Simulation summary

Compound	Symmetry	observed	Theory	Volume [Å³/atom]
Ba3Sc2MoO9	#164	-	r2SCAN	14.0
Bi4GeTe6S	P-3m1	-	r²SCAN+rVV10	32.2
NaAlP2S6	#43	-	r2SCAN	23.6
GeTeSe	P21/m	-	r²SCAN+rVV10	26.9
Na2ZnBr4	#62	volume 29.81 Å³/atom (diffraction)	r²SCAN+rVV10	28.7
NiMn2O8	#147	-	r²SCAN+U+rVV10	13.0
CaBiO(PO4)	#2	-	r2SCAN	14.0
CdCN3H6Br3	#15	-	r²SCAN+rVV10	14.9
LiNdTiO4	#129	-	r2SCAN	12.0
CaO2	#15	-	r2SCAN	12.7
Cu2InGaS4	I-42m	-	r2SCAN	19.8
C8H4N4O2Pb	C2221	volume 12.18 Å³/atom (296 K, diffraction)	r²SCAN+rVV10	11.5
SrDy2O4	#62	-	r2SCAN	14.6
clinopyroxene CaMnGe2O6	-	-	r²SCAN+U	12.4
In4GeS3	#139	-	r2SCAN	22.1
La3Si2O7Cl3	#4	volume 16.28 Å³/atom (293 K, diffraction)	r2SCAN	16.4
HfTeO5	C2/c	-	r2SCAN	12.5
AgCu2SbTe4	I-42m	-	r²SCAN+rVV10	29.0
WO3	#204	WO3 (P21/c): volume 13.22 Å³/atom (diffraction)	r2SCAN	13.1
Fe2Si	#164	-	r2SCAN	10.6
Cd2ZnO3	#44	-	r2SCAN	14.6
Sr(AsF6)F	#2	-	r2SCAN	13.8
Na4TiO4	#2	-	r2SCAN	13.9
willemite-type Zn2GeO4	-	volume 13.41 Å³/atom (diffraction)	r2SCAN	13.3
ErCrO3	#62	volume 10.83 Å³/atom (diffraction)	r²SCAN+U	10.7
TlCuSe2	I-42d	volume 24.81 Å³/atom (diffraction)	r2SCAN	25.7
Ag4TeO5	#87	-	r2SCAN	13.8
Ag2ZnSiTe4	#121	-	r²SCAN+rVV10	29.4
AgCoS2	#166	-	r2SCAN	17.2
Ti3RuO8	Immm	-	r2SCAN	10.5
SmCrO4	#98	SmCrO4 (I41/amd): volume 13.92 Å³/atom (diffraction)	r²SCAN+U	13.9
Cd2SnO4	Pbam	volume 12.51 Å³/atom (diffraction)	r2SCAN	12.7